Computed values

| Crystal | Symmetry | Case | Functional | Remark | Highest Γ-point phonon frequency [cm⁻¹] | experimental value |
|---|---|---|---|---|---|---|
| Zr2Si2TeSe | P4mm | - | PET-MAD-S 1.6 (machine-learned potential) | without LO-TO splitting | 320 | - |
| rhombohedral ordered SnS0.2Se0.4Te0.4 | R-3m | - | PBEsol | without LO-TO splitting | 195 | - |
| cubic barium lutetium tantalate | Fm-3m | - | HSE06 | without LO-TO splitting | 837 | - |
| triclinic CF5NS2 | P-1 | at 2 GPa | HSE06+D3(BJ) | without LO-TO splitting | 2017 | - |
| monoclinic TiNbWN3 | Cm | - | PET-OMAD-S (machine-learned potential) | without LO-TO splitting | 634 | - |
| cubic TiNiCuAl | F-43m | - | EAM (force field) | without LO-TO splitting | 252 | - |
| cubic magnesium dioxide | - | +1.5% [001] uniaxial strain | WC | without LO-TO splitting | 887 | - |
| trigonal SrRuTeO6 | P312 | -1.6% [0001] uniaxial strain | MACE-MPA-0+D3(BJ) (machine-learned potential) | without LO-TO splitting | 605 | - |
| Zr4C2AsSe | P-6m2 | - | PET-MAD-S 1.6 (machine-learned potential) | without LO-TO splitting | 506 | - |
| tetragonal SrAg2S2 | I4_1/amd | - | PET-OMAD-S (machine-learned potential) | without LO-TO splitting | 342 | - |
| ZrTiSe4 | P2/m | -3% uniaxial strain along [010], other dimensions held | rVV10 | without LO-TO splitting | 275 | - |
| tetragonal Pt5InP | P4/mmm | - | PET-OMat-S (machine-learned potential) | without LO-TO splitting | 323 | - |
| Ti3Mg2 | R-3m | - | r²SCAN | without LO-TO splitting | 300 | - |
| rhombohedral Li4RaSb2 | R-3m | - | PBEsol | without LO-TO splitting | 364 | - |
| orthorhombic Ga5N2As3 | Imm2 | - | r²SCAN | without LO-TO splitting | 618 | - |
| trigonal SrVZnF6 | P312 | - | PBEsol | without LO-TO splitting | 433 | - |
| monoclinic ordered Cd0.25Hg0.25Zn0.5S | Cm | at 4 GPa | SevenNet-0 (machine-learned potential) | without LO-TO splitting | 306 | - |
| 2H-molybdenum(IV) telluride | - | - | rev-vdW-DF2 | without LO-TO splitting | 284 | highest zone-centre phonon 290 cm⁻¹ (micro-Raman) |
| rhombohedral LaPd2Ga | R-3m | - | PET-OMat-S (machine-learned potential) | without LO-TO splitting | 179 | - |
| MgS2 | Pnnm | - | HISS+SOC | without LO-TO splitting | 551 | - |
| trigonal TiCr2SiC4 | P3m1 | - | PBEsol | without LO-TO splitting | 749 | - |
| tetragonal barium zirconium oxide | I4/mcm | - | PBEsol | without LO-TO splitting | 788 | BaZrO3 (cubic perovskite, Pm-3m): highest zone-centre phonon 520 cm⁻¹ (ceramic, IR spectroscopy) |
| tetragonal MgLi2SiTe4 | I-42m | uniaxial ε_[100] = +2%, ε_⊥ = 0 | PBEsol | without LO-TO splitting | 374 | - |
| delafossite silver indium oxide | - | -2.4% [1-100] uniaxial strain | r²SCAN | without LO-TO splitting | 616 | unstrained AgInO2 (3-layer polytype, R-3m): highest zone-centre phonon 614 cm⁻¹ (powder, Raman) |